[DFT (PBEsol)] Zr2Rh [No. 140]: volume per atom = 19.2 Å³/atom
[DFT (PBE)] Li4SrSe2Br2 [No. 123], +1.5% uniaxial strain along [110]: volume per atom = 26.3 Å³/atom
[RPBE] PtIn4 [No. 229]: volume per atom = 27.1 Å³/atom
[SevenNet-0 (machine-learned potential)] PtNi7Ge7Si [Cm], +1.6% biaxial strain in the (001) plane: volume per atom = 14.0 Å³/atom
[SevenNet-0 (machine-learned potential)] Li2Au3F6 [No. 12]: volume per atom = 16.2 Å³/atom
[r2SCAN meta-GGA] LiFeP [No. 129], -3% uniaxial strain along [001]: volume per atom = 12.9 Å³/atom
[DFT-LDA] Pd8In2Se [No. 123]: volume per atom = 15.5 Å³/atom
[DFT (PBE)] ZnSiP2 [No. 156]: volume per atom = 19.6 Å³/atom
[MACE-MPA-0 (machine-learned potential)] Cu2CoMnO4 [No. 119], -0.5% biaxial strain in the (001) plane (remark: doubtful: it relaxed to a cell whose proportions differ from the given one's by over 8%): volume per atom = 10.6 Å³/atom
[SevenNet-l3i5 (machine-learned potential)] KLaTi2O6 [No. 38]: volume per atom = 12.3 Å³/atom
[r2SCAN meta-GGA] Ge5C3 [No. 6]: volume per atom = 14.3 Å³/atom
[DFT (PBE)] Co3PtSi4 [No. 146], at 4 GPa: volume per atom = 11.6 Å³/atom
[WC] Cd2HgTe3 [No. 44]: volume per atom = 33.8 Å³/atom
[DFT-LDA] MoPt2-type VPt2 [No. 71]: volume per atom = 13.9 Å³/atom [experimental value: volume = 14.39 Å³/atom (diffraction)]
[PBE+D3(BJ)] ZnSiN2 [No. 187]: volume per atom = 11.5 Å³/atom
[DFT (PBE)] SrZn2Sb2 [P-3m1]: volume per atom = 27.7 Å³/atom [experimental value: volume = 27.06 Å³/atom (diffraction)]
[MACE-MPA-0 (machine-learned potential)] CoPtSi2 [No. 26], +0.75% biaxial strain in the (001) plane: volume per atom = 13.6 Å³/atom
[SevenNet-0+D3(BJ) (machine-learned potential)] ordered GaTe0.25Se0.5S0.25 [No. 156]: volume per atom = 25.0 Å³/atom
[DFT (PBE)] Ti3VO6 [R3]: volume per atom = 10.5 Å³/atom
[TPSS] ordered InP0.5As0.5 [No. 115], at 4 GPa: volume per atom = 26.0 Å³/atom
[SevenNet-0 (machine-learned potential)] GeSi2N4 [No. 74], -0.8% biaxial strain in the (001) plane: volume per atom = 9.0 Å³/atom
[rigid-ion Morse (force field)] SnSi2O6 [No. 5], +1.5% biaxial strain in the (001) plane: volume per atom = 15.2 Å³/atom
[PET-MAD-S 1.6+D3(BJ) (machine-learned potential)] AlBN2 [P-6m2], at 4.5 GPa: volume per atom = 11.2 Å³/atom
[DFT (PBE)] zinc-blende FeN [F-43m], at 3 GPa (remark: doubtful): volume per atom = 9.5 Å³/atom [experimental value: FeN (F-43m) at ambient pressure: volume = 9.99 Å³/atom (diffraction)]